{"compound": "rhombohedral SnTl2Se2O8", "space_group": "R-3m", "method": "WC", "volume [Å³/atom]": 16.1}
{"compound": "tetragonal CuAl7", "space_group": "P4/mmm", "method": "PET-OMAD-S (machine-learned potential)", "volume [Å³/atom]": 15.4}
{"compound": "3R-WS2", "system": "at 1.5 GPa", "method": "GFN1-xTB (tight binding)", "volume [Å³/atom]": 16.5, "expt.": "WS2 (R3m) at ambient pressure: volume = 17.74 Å³/atom (diffraction)"}
{"compound": "cubic WFe3", "space_group": "Pm-3m", "method": "HSE06", "remark": "doubtful: the cell isn't fully relaxed", "volume [Å³/atom]": 12.3}
{"compound": "Ba2Bi3", "space_group": "Immm", "system": "+1% biaxial strain in the (001) plane", "method": "r²SCAN", "volume [Å³/atom]": 40.0, "expt.": "unstrained Ba2Bi3 (Immm): volume = 38.43 Å³/atom (293 K, diffraction)"}
{"compound": "tetragonal Ba2ZrGeO6", "space_group": "P4/mmm", "method": "r²SCAN", "volume [Å³/atom]": 13.5}
{"compound": "tetragonal Si7C", "space_group": "I-42m", "system": "at 5 GPa", "method": "PBEsol", "volume [Å³/atom]": 16.4}
{"compound": "monoclinic ordered SnPbS0.5TeSe0.5", "space_group": "Pm", "method": "LDA", "volume [Å³/atom]": 28.4}
{"compound": "TiTaGaAl", "space_group": "Pmmm", "method": "rMS-RPBEl", "volume [Å³/atom]": 16.1}
{"compound": "orthorhombic PbSbO2Cl", "space_group": "Cmcm", "method": "LDA", "volume [Å³/atom]": 17.8, "expt.": "volume = 18.69 Å³/atom (diffraction)"}
{"compound": "monoclinic ordered Sn0.5Si0.5O2", "space_group": "P2/c", "method": "r²SCAN", "volume [Å³/atom]": 9.6}
{"compound": "rhombohedral Sr2AsCl", "space_group": "R-3m", "system": "+1% biaxial strain in the (0001) plane", "method": "vdW-DF2", "volume [Å³/atom]": 33.4}
{"compound": "hexagonal Ti6MoAlC4", "space_group": "P-6m2", "method": "HISS", "volume [Å³/atom]": 12.3}
{"compound": "AgAuIn2S4", "space_group": "I-4", "method": "HSE06", "volume [Å³/atom]": 24.5}
{"compound": "1T-TaSe2", "method": "rVV10", "volume [Å³/atom]": 22.8, "expt.": "TaSe2 (P63/mmc): volume = 21.58 Å³/atom (diffraction)"}
{"compound": "orthorhombic B3NP2", "space_group": "Imm2", "system": "+1.5% uniaxial strain along [010]", "method": "LDA", "volume [Å³/atom]": 9.5}